Simulation summary

r²SCAN gives triclinic SrCu₂SiS₃Se [P1] (-0.8% (001) biaxial strain) (remark: without LO-TO splitting) a highest-frequency Γ mode without LO–TO splitting of 514 cm⁻¹.

GGA-PBEsol gives tetragonal Tl₂SCl₄IBr [I4mm] (with the lattice vectors of Cs₂SCl₄IBr) (remark: without LO-TO splitting) a highest-frequency Γ mode without LO–TO splitting of 319 cm⁻¹.

MACE-MPA-0 (machine-learned potential) predicts that orthorhombic Sc₄Sb₃Se [Cmmm] (remark: without LO-TO splitting) has a highest-frequency Γ mode without LO–TO splitting of 221 cm⁻¹.

GGA-PBEsol predicts that orthorhombic Ti₃GaB₄ [Pmmm] (remark: without LO-TO splitting) has a highest-frequency Γ mode without LO–TO splitting of 889 cm⁻¹.

r²SCAN gives Mg2Cd3Se3Te2 [R3m] (-2.4% uniaxial strain along [0001]) (remark: without LO-TO splitting) a highest-frequency Γ mode without LO–TO splitting of 318 cm⁻¹.

r²SCAN predicts that trigonal BaHfP₂O₈ [P3̄m1] (+1.5% equibiaxial strain in (0001), other strain components zero) (remark: without LO-TO splitting) has a highest-frequency Γ mode without LO–TO splitting of 1196 cm⁻¹.

GGA-PBEsol predicts that HfPS [P4/nmm] (remark: without LO-TO splitting) has a highest-frequency Γ mode without LO–TO splitting of 370 cm⁻¹.

GGA-PBEsol gives monoclinic Ag₂HgGeSe₃Te [Cm] (pressure: 4 GPa) (remark: without LO-TO splitting) a highest-frequency Γ mode without LO–TO splitting of 293 cm⁻¹.

PET-OMAD-S (machine-learned potential) predicts that tetragonal Sc₂SbSe [P4/mmm] (remark: without LO-TO splitting) has a highest-frequency Γ mode without LO–TO splitting of 270 cm⁻¹.

SevenNet-0+D3(BJ) (machine-learned potential) gives rhombohedral La₂ScInO₆ [R3̄] (remark: without LO-TO splitting) a highest-frequency Γ mode without LO–TO splitting of 652 cm⁻¹.

PET-OMAD-S (machine-learned potential) gives InCuSb2 [Cmmm] (remark: without LO-TO splitting) a highest-frequency Γ mode without LO–TO splitting of 213 cm⁻¹.

PET-OMAD-S (machine-learned potential) gives NaAgS [F-43m] (remark: without LO-TO splitting) a highest-frequency Γ mode without LO–TO splitting of 233 cm⁻¹.

GGA-PBEsol gives orthorhombic Mg₂PN₃ [Cmc2₁] (+1% (100) biaxial strain) (remark: without LO-TO splitting) a highest-frequency Γ mode without LO–TO splitting of 979 cm⁻¹.

GGA-PBEsol gives rhombohedral NaDyS₂ [R3̄m] (+2% equibiaxial strain in (112̄0), other strain components zero) (remark: without LO-TO splitting) a highest-frequency Γ mode without LO–TO splitting of 256 cm⁻¹.

GGA-PBEsol predicts that CrPt5 [P-62m] (remark: not the ground state; without LO-TO splitting) has a highest-frequency Γ mode without LO–TO splitting of 194 cm⁻¹.

GGA-PBEsol predicts that tetragonal Mg₄NiGa [I422] (remark: without LO-TO splitting) has a highest-frequency Γ mode without LO–TO splitting of 288 cm⁻¹.

LDA predicts that monoclinic GaCl₂I [C2/m] (pressure: 1.5 GPa) (remark: without LO-TO splitting) has a highest-frequency Γ mode without LO–TO splitting of 417 cm⁻¹.

SevenNet-0 (machine-learned potential) gives K2LaYO4 [P2/m] (remark: without LO-TO splitting) a highest-frequency Γ mode without LO–TO splitting of 465 cm⁻¹.

EAM (force field) gives rhombohedral Ti₂CuAl₃ [R3̄m] (+0.75% (112̄0) biaxial strain) (remark: doubtful: it relaxed to a cell whose proportions differ from the given one's by over 8%; without LO-TO splitting) a highest-frequency Γ mode without LO–TO splitting of 428 cm⁻¹.

r²SCAN gives tetragonal Sr₂PtH₄ [I4/mmm] (remark: without LO-TO splitting) a highest-frequency Γ mode without LO–TO splitting of 2063 cm⁻¹.

r²SCAN gives orthorhombic FeNi₅ [Cmmm] (remark: without LO-TO splitting) a highest-frequency Γ mode without LO–TO splitting of 289 cm⁻¹.

r²SCAN predicts that monoclinic Ga₂O₃ (uniaxial strain ε = -1.6% along [100]) (remark: without LO-TO splitting) has a highest-frequency Γ mode without LO–TO splitting of 763 cm⁻¹. When unstrained Ga2O3 (β, C2/m) is measured, the highest zone-centre phonon is 766.7 cm⁻¹ (298 K, Ag(10), highest Raman-active mode).

PET-MAD-S 1.6 (machine-learned potential) gives antiperovskite Ti₃AlC (+1.2% (001) biaxial strain) (remark: without LO-TO splitting) a highest-frequency Γ mode without LO–TO splitting of 685 cm⁻¹.

rVV10 gives trigonal AsP [P3̄m1] (remark: without LO-TO splitting) a highest-frequency Γ mode without LO–TO splitting of 396 cm⁻¹.

GGA-PBEsol predicts that orthorhombic Pt₅Pb [Cmmm] (remark: without LO-TO splitting) has a highest-frequency Γ mode without LO–TO splitting of 169 cm⁻¹.

GGA-PBEsol gives Pb2MgSnSe4 [P2/m] (+0.75% uniaxial strain along [010]) (remark: without LO-TO splitting) a highest-frequency Γ mode without LO–TO splitting of 182 cm⁻¹.

r²SCAN gives Ba2CuO3 [Immm] (+0.75% biaxial strain in the (001) plane) (remark: without LO-TO splitting) a highest-frequency Γ mode without LO–TO splitting of 474 cm⁻¹.

r²SCAN predicts that tetragonal ordered Hg₀.₂Zn₀.₈Te [I4̄m2] (pressure: 8 GPa) (remark: without LO-TO splitting) has a highest-frequency Γ mode without LO–TO splitting of 225 cm⁻¹.

MACE-MPA-0 (machine-learned potential) predicts that A15 V₃Si (uniaxial strain ε = -0.8% along [111]) (remark: without LO-TO splitting) has a highest-frequency Γ mode without LO–TO splitting of 310 cm⁻¹.

PET-OMat-S (machine-learned potential) predicts that NbRh3Ga2 [P4/mmm] (remark: without LO-TO splitting) has a highest-frequency Γ mode without LO–TO splitting of 232 cm⁻¹.

GGA-PBEsol predicts that rhombohedral ZnTe [R3m] (remark: without LO-TO splitting) has a highest-frequency Γ mode without LO–TO splitting of 195 cm⁻¹. When ZnTe (zinc blende, F-43m) is measured, the highest zone-centre phonon is 177 cm⁻¹ (single crystal, 300 K, off-resonance Raman).

LDA predicts that FeSi2 [P4/mmm] (remark: without LO-TO splitting) has a highest-frequency Γ mode without LO–TO splitting of 560 cm⁻¹.